## Cu2ZnGeSe4 (space group I-4)
rev-vdW-DF2 results
formation energy: -0.3 eV per atom

## BeAl6O10 (beryllium aluminum oxide) (space group P2_1/c)
PBE0 results
theoretical least direct gap: 8.22 eV

## K2CuIn3Se6 (space group C2/c)
PBE0 results
formation energy: -0.9 eV per atom

## La2Zr2O7 pyrochlore
HSEsol results
theoretical band gap: 5.6 eV

## YAH (YAlO3)
r2SCAN0 results
lattice constant a: 3.442 Å
lattice constant c: 11.287 Å
observed: a = 3.68, c = 10.52 Å ((1,0)-type)

## beta-GaS (space group P63/mmc)
PBE results
remark: from a calculation that gave no moduli
elastic constant C11: 92.2 GPa
elastic constant C12: 21.5 GPa
elastic constant C13: 0.8 GPa
elastic constant C33: 2.1 GPa
elastic constant C44: 0.3 GPa
elastic constant C66: 35.4 GPa
observed: C11 122 GPa (Brillouin scattering by Polian et al.), C12 33 GPa (295 K, ultrasound), C13 15 GPa (β, single crystal, Brillouin scattering), C33 38 GPa (Brillouin scattering by Polian et al.), C44 8 GPa, C66 44.3 GPa (Brillouin scattering by Polian et al.)

## palladosilicide (Pd2Si)
r²SCAN results
lattice constant a: 6.464 Å
lattice constant c: 3.509 Å
observed: a = 6.497 Å (Fe2P type (C22), Pd-rich limit)

## rhombohedral BiI3 (space group R-3)
vdW-DF-cx results
theoretical least direct gap: 2.37 eV
observed: smallest direct gap 1.96 eV (single crystal, spectroscopic ellipsometry)

## monoclinic Li2ZrO3 (space group C2/c)
r2SCAN+rVV10 results
volume: 10 Å³ per atom

## CsCl-type CsAu (space group Pm-3m)
rVV10 results
lattice constant a: 4.244 Å
observed: a = 4.262 Å (diffraction)

## antifluorite Na2Se
r²SCAN results
volume: 26 Å³ per atom
observed: volume 26.31 Å³/atom (diffraction)

## CaSiN2 (space group Pbca)
HSE06 results
theoretical band gap: 4.8 eV
observed: optical gap 4.16 eV (orthorhombic, powder, diffuse reflection spectrum)

## hexagonal La2O3 (space group P-3m1)
HSE06+D3 results
isotropic shear modulus: 49.7 GPa
isotropic Young's modulus: 132 GPa
isotropic Poisson's ratio: 0.331
elastic constant C11: 232 GPa
elastic constant C12: 137 GPa
elastic constant C13: 91.5 GPa

## Ba4Ru3O10 (barium ruthenium oxide) (space group Cmce)
r2SCANh results
volume: 15 Å³ per atom

## NaCl-type SrO, with r2SCAN cell and atomic positions
r2SCAN's gap plus its shift to 300 K, by r2SCAN's harmonic phonons, and in part a learned potential's expansion of a structure that it relaxed and DFT didn't results
theoretical band gap: 3.4 eV
observed: band gap 5.7 eV

## Ni2B (space group I4/mcm)
r²SCAN results
cohesive energy: 5.45 eV per atom

## iseite (Mn2Mo3O8)
PBE results
volume: 12 Å³ per atom
observed: volume 11.50 Å³/atom (diffraction)

## Bi2MnTe4 (bismuth manganese telluride) (space group R-3m)
LDA results
remark: in its own antiferromagnetic order
magnetic moment: 0.0 μB per atom

## intermetallic Ru3Sn7 (space group Im-3m)
PBE0 results
lattice constant a: 9.340 Å
observed: a = 9.35 Å (D8f)

## NaCl-type LiI
HSE06 results
electronic permittivity: 3.87
observed: electronic permittivity 3.8 (tabulated)

## Tl3PS4 (space group Pnma)
rVV10 results
theoretical least direct gap: 1.82 eV
observed: band gap 2.2 eV (from P K emission and absorption edges, error 0.3 eV, X-ray emission and absorption)

## AsI3 (space group R-3), on the r2SCAN+rVV10 structure
G₀W₀@r2SCAN results
theoretical band gap: 3.1 eV
observed: band gap 2.31 eV (90 K, indirect, optical absorption)

## chalcopyrite CuAlS2 (space group I-42d)
RPBE results
bulk modulus: 71 GPa
observed: bulk modulus 94 GPa (chalcopyrite)

## Ga2Sn2S5 (gallium tin sulfide) (space group Pna2_1)
revPBE+D3 results
volume: 22 Å³ per atom
observed: volume 23.33 Å³/atom (diffraction)

## zinc-blende HgSe (space group F-43m)
PET-MAD (a learned potential that was trained on r2SCAN), at its own relaxed structure and not DFT's results
formation energy: -0.3 eV per atom
observed: formation enthalpy -58.6 kJ/mol (sphalerite)

## La4FeSb2S10 (space group Pbcm)
HSE06+D3 results
theoretical least direct gap: 2.01 eV

## Mg7Si4O14(OH)2 (space group C2)
B3LYP results
remark: in the model cell's axes, which needn't be the real crystal's
elastic constant C11: 249 GPa
elastic constant C12: 60.2 GPa
elastic constant C13: 80.7 GPa
elastic constant C33: 280 GPa
elastic constant C44: 85.8 GPa
elastic constant C66: 82.8 GPa

## Sr2SnS3F2 (space group Pnma), with r2SCAN cell and atomic positions
HSE06 results
theoretical band gap: 3.2 eV
observed: Sr2SnS3F2 (orthorhombic): band gap 3.06 eV

## K2Hg(CN)4 (space group Fd-3m)
PBEsol results
elastic constant C33: 22.0 GPa
elastic constant C44: 2.7 GPa
elastic constant C66: 2.7 GPa

## Ba2BiInSe5 (barium bismuth indium selenide) (space group Cmc2_1)
r2SCAN+rVV10 results
formation energy: -1.5 eV per atom

## K4Nb6O17 (potassium niobium oxide) (space group Pna2_1)
revPBE+D3 results
formation energy: -2.5 eV per atom

## CrB-type NbB
vdW-DF-cx results
volume: 11 Å³ per atom
observed: volume 11.39 Å³/atom (diffraction)